Simulation summary

## beta-PdBi2
r2SCAN meta-GGA results
wavenumber of the lowest-lying optical phonon at the Brillouin zone centre (negative if imaginary): 35.68 1/cm

## indium sulfide (In2S3) (space group No. 15)
r2SCAN meta-GGA results
ΔHf: -0.70 eV per atom
experiment: In2S3 (SOL-A): formation enthalpy -85 kcal/mol (298 K)

## Al3CuY3Ge2 (space group No. 189)
DFT (PBEsol) results
wavenumber of the lowest-lying optical phonon at the Brillouin zone centre (negative if imaginary): 110.8 1/cm
phonon contribution to the basal-plane electrical resistivity at 300 K: 35.08 μΩ cm
c-axis electron-phonon resistivity at 300 K: 47.31 μΩ cm
electron-phonon coupling strength λ: 0.397
conduction-electron mean free path at 300 K: 5.702 nm

## NaCrTiS4 (space group Cm), at 10 GPa
r2SCAN meta-GGA results
magnetization M: 0.43 μ_B/atom

## AgScO2 (space group No. 194), at 4 GPa
r2SCAN meta-GGA results
cell volume per atom: 13.5 Å³ per atom

## Cs2PbBr4 (space group C2/m), +2% biaxial strain in the (010) plane, other dimensions held
DFT (PBEsol) results
wavenumber of the lowest-lying optical phonon at the Brillouin zone centre (negative if imaginary): 35.10 1/cm
average high-frequency dielectric constant: 3.634
long-wavelength index of refraction (isotropic average): 1.906

## AlCu2Ti (space group No. 225), -1% biaxial strain in the (110) plane
HISS results
cell volume per atom: 13.2 Å³ per atom
experiment: unstrained AlCu2Ti (Fm-3m): volume 13.66 Å³/atom (diffraction)

## AlSr3O4F (space group No. 140)
optB88-vdW results
remark: doubtful: it includes the strain energy of another functional's geometry
ΔHf: -3.43 eV per atom

## In4NPAs2 (space group No. 156)
SevenNet-0 (machine-learned potential) results
elastic stiffness c44: 9.62 GPa
Poisson's ratio (Hill): 0.378
Vickers hardness HV from an empirical formula: 2.075 GPa
longitudinal sound velocity vl (polycrystalline): 3.589 km s⁻¹
shear sound speed (polycrystalline): 1.592 km s⁻¹
Debye characteristic temperature from elastic data: 182.8 K

## Sc2AgGa3 (space group Pmm2)
PET-OMat-S (machine-learned potential) results
cell volume per atom: 18.4 Å³ per atom

## Zn3PbSe2Te2 (space group No. 38), on the lattice of PbCd3Se2Te2
BLYP results
calculated electronic band gap: 0.73 eV

## Rh3IrFe (space group No. 8)
HSE06 hybrid DFT results
remark: not the ground state
electronic density of states near the Fermi level (within about 0.4 eV): 0.599 states/eV per atom
degree of spin polarisation around EF: 6.35 %
max. atomic spin moment ms: 3.698 μ_B
FeIr4–FeRh4 mixing energy (I4/m endmembers as reference): -5.449 meV/atom

## AuMgBa2 (space group No. 38)
r2SCAN meta-GGA results
cell volume per atom: 38.5 Å³ per atom

## InPtMg (space group No. 216)
DFT-LDA results
electronic density of states near the Fermi level (within about 0.2 eV): 0.435 states/eV per atom
Fermi-surface average of vF: 9.123 10⁵ m/s
shear modulus (VRH average): 25.07 GPa
Young's modulus (Voigt–Reuss–Hill average): 69.44 GPa
elastic stiffness c11: 136.2 GPa
elastic stiffness c12: 82.68 GPa

## TiSiC2 (space group P-4m2), -1% uniaxial strain along [001]
evGW0@r2SCAN results
calculated electronic band gap: 1.01 eV

## In2ScYN4 (space group No. 123), +3.6% biaxial strain in the (001) plane
rSCAN results
cell volume per atom: 13.5 Å³ per atom

## tetragonal barium tungstate
DFT-LDA results
remark: doubtful: it includes the strain energy of another functional's geometry
ΔHf: -2.94 eV per atom
experiment: formation enthalpy -407.7 kcal/mol (298 K)

## Al2SbBi (space group No. 115)
DFT (PBEsol) results
shear modulus (VRH average): 25.76 GPa
Young's modulus (Voigt–Reuss–Hill average): 65.63 GPa
elastic stiffness c11: 87.83 GPa
elastic stiffness c12: 20.76 GPa
elastic stiffness c13: 36.52 GPa

## CrZrGe (space group No. 139)
SevenNet-0 (machine-learned potential) results
Γ-point frequency of the computational cell's topmost phonon branch: 316.5 1/cm

## NiRuW2 (space group No. 25), -1% uniaxial strain along [001]
r2SCAN-L results
cell volume per atom: 14.1 Å³ per atom

## Ge7Sn9 (space group P3m1)
PET-OMat-S (machine-learned potential) results
ΔHf: 0.04 eV per atom

## Al4Cu5Ta (space group No. 123), on the lattice of TaRu5Al4
AM05 results
calculated electronic band gap: 0.00 eV

## PtV2Si2 (space group No. 71)
PET-OMat-S (machine-learned potential) results
bulk modulus: 180 GPa

## GaAlSrGe2 (space group No. 119)
HSE06 hybrid DFT results
wavenumber of the lowest-lying optical phonon at the Brillouin zone centre (negative if imaginary): 73.01 1/cm

## InRhHf4 (space group No. 123), +1.2% biaxial strain in the (001) plane
HSE06 hybrid DFT results
cell volume per atom: 20.6 Å³ per atom

## NiRhCoAl (space group No. 47)
HSE06 hybrid DFT results
remark: doubtful: it relaxed to a cell whose proportions differ from the given one's by over 8%
ΔHf: -0.63 eV per atom

## ZnHgCd2S4 (space group No. 8)
DFT (PBEsol) results
bulk modulus: 64 GPa

## W2Al (space group I4/mcm)
r2SCAN meta-GGA results
density ρ: 14.31 g/cm^3
mean nearest-neighbour distance: 2.569 angstrom
a: 6.065 angstrom
length of lattice vector c: 4.982 angstrom
mean W-site bond distance (CN = 5): 2.621 angstrom

## CdBeZn2S4 (space group P3m1)
r2SCAN meta-GGA results
remark: without LO-TO splitting
highest-frequency Γ mode without LO–TO splitting: 590 1/cm

## MgZn2O3 (space group P3m1), +2% biaxial strain in the (0001) plane
DFT (PBEsol) results
calculated electronic band gap: 1.15 eV
experiment: MgZn2O3 (alloy, P63mc): band gap 3.99 eV (film, optical transmission)

## Ag2MgBaSi (space group No. 119)
r2SCAN meta-GGA results
electronic density of states near the Fermi level (within about 0.2 eV): 0.370 states/eV per atom
Drude ħω_p (rms average over x, y and z): 3.564 eV
ab-plane unscreened plasma frequency: 3.724 eV
intraband plasma frequency ωp (E ∥ c): 3.218 eV
direction-averaged ρλ: 24.81 10⁻¹⁶ Ω m²
resistivity–mean free path product in the basal plane: 21.85 10⁻¹⁶ Ω m²

## GeSi5C6 (space group No. 21)
PET-OMAD-S (machine-learned potential) results
bulk modulus: 207 GPa